r2SCAN0 gives Sc$_{5}$Sn$_{3}$ intermetallic [P6$_{3}$/mcm] an a of 8.389 angstrom and a c lattice constant of 6.088 angstrom. In experiments on it, a = 8.35, c = 6.055 Å (diffraction).
LDA predicts that EuPO4 [P21/c] has a mean atomic volume of 11 A^3/atom. In experiments on it, the volume is 11.57 Å³/atom (diffraction).
r2SCANh predicts that fluorite cadmium(II) fluoride [Fm$\bar{3}$m] has a static k value of 8. As measured, it has a static permittivity of 8 (cubic fluorite, radio-frequency impedance).
r2SCAN+D4 predicts that rock-salt titanium monocarbide has a single-crystal elastic constant C33 of 541 GPa, a single-crystal elastic constant C44 of 190 GPa and a single-crystal elastic constant C66 of 190 GPa. As measured, it has a C44 of 175 GPa (NaCl structure).
BEEF-vdW predicts that full-Heusler GaHfPd$_{2}$ has a magnetization M of 0.0 μB/atom.
HSE06 gives GdPdBi intermetallic [F$\bar{4}$3m] a mean atomic volume of 25 A^3/atom.
r2SCAN+D4 gives CsScSe$_{2}$O$_{6}$ [Pnma] an a of 17.473 angstrom, a lattice parameter b of 5.621 angstrom and a c lattice constant of 6.932 angstrom. In experiments on it, a = 17.48, b = 5.604, c = 6.992 Å (298 K, diffraction, on the paper's own axes).
r2SCAN+D3 gives Rb$_{4}$GeP$_{4}$S$_{12}$ [C2/c] an E$_{f}$ of -0.8 eV/atom.
r2SCAN+D3 gives CaAl4O7 [C2/c] an a of 12.812 angstrom, a lattice parameter b of 8.848 angstrom, a c lattice constant of 5.434 angstrom and a crystallographic angle β of 106.48 degrees. When it is measured, a = 12.894, b = 8.89, c = 5.449 Å (powder, X-ray diffraction, on the paper's own axes).
RPBE predicts that orthorhombic caesium sulfate has an E$_{f}$ of -1.7 eV/atom. When it is measured, the formation enthalpy is -1444.3 kJ/mol (orthorhombic, 298 K).
revPBE gives zinc-blende InAs [F-43m] a Γ-point TO mode frequency of 194 cm⁻¹. Experiment gives it a zone-centre TO phonon of 220 cm⁻¹ (zincblende).
HSE06 gives BaSO4 [Pnma] a computed direct gap E$_{g}$^dir of 8.13 eV.
r2SCANh predicts that B1 rubidium chloride has a high-frequency dielectric constant of 2.21. Experiment gives RbCl (Fm-3m) an electronic permittivity of 2.2 (NaCl type, infrared reflectivity oscillator fit).
r2SCANh predicts that pyrope garnet Al$_{2}$Mg$_{3}$Si$_{3}$O$_{12}$ (remark: the highest of several) has a wavenumber of the LO mode at the zone centre of 1072 cm⁻¹.
vdW-DF3-opt2 gives B2 ScAg [Pm-3m] an a of 3.399 angstrom. When it is measured, a = 3.412 Å (experimental lattice constant quoted from earlier work).
HSE06 with spin-orbit coupling predicts that La2Ti2O7 [P21] (on the r2SCAN structure) has a computed direct gap E$_{g}$^dir of 4.49 eV. Experiment gives it a band gap of 3.8 eV (monoclinic perovskite).
LDA predicts that tetragonal potassium azide [I4/mcm] has an E$_{f}$ of -0.4 eV/atom. In the lab, KN3 (I4/mcm) shows a formation enthalpy of -0.33 kcal/mol, or -0.00358 eV/atom.
vdW-DF-cx gives jamesonite FePb$_{4}$Sb$_{6}$S$_{14}$ (remark: it relaxed far from the starting structure) a m$_{spin}$(Fe) of 0.00 μ_B.
PET-OMat, Reuss's bound at 300 K, on a structure that the potential relaxed and DFT didn't predicts that fcc calcium has a compression modulus of 16 GPa. As measured, Ca (Fm-3m) has a bulk modulus of 17.5 GPa (298 K).
HSE06 gives chalcopyrite CuTlSe$_{2}$ an a of 5.883 angstrom and a c lattice constant of 11.912 angstrom. In the lab, it shows a = 5.844, c = 11.65 Å (chalcopyrite, L.T., 298 K).
PBEsol gives body-centered orthorhombic beryllium hydride an a of 3.999 angstrom, a lattice parameter b of 8.760 angstrom and a c lattice constant of 7.536 angstrom. When it is measured, a = 4.16, b = 9.082, c = 7.707 Å (diffraction, on the paper's own axes).
RPBE predicts that A15 vanadium-gallium has a mean atomic volume of 14 A^3/atom.
LDA predicts that orthorhombic CaZrO3 [Pnma] has an isotropic shear modulus of 94.0 GPa, an isotropic Young's modulus of 239 GPa, a Poisson's ratio (polycrystalline average) of 0.270, a single-crystal elastic constant C11 of 328 GPa, a single-crystal elastic constant C12 of 97.1 GPa and a single-crystal elastic constant C13 of 130 GPa. Measurements on it find a Young's modulus of 180 GPa (ceramic).
vdW-DF-cx predicts that LaIr2 [Fd-3m] has an E$_{f}$ of -0.7 eV/atom.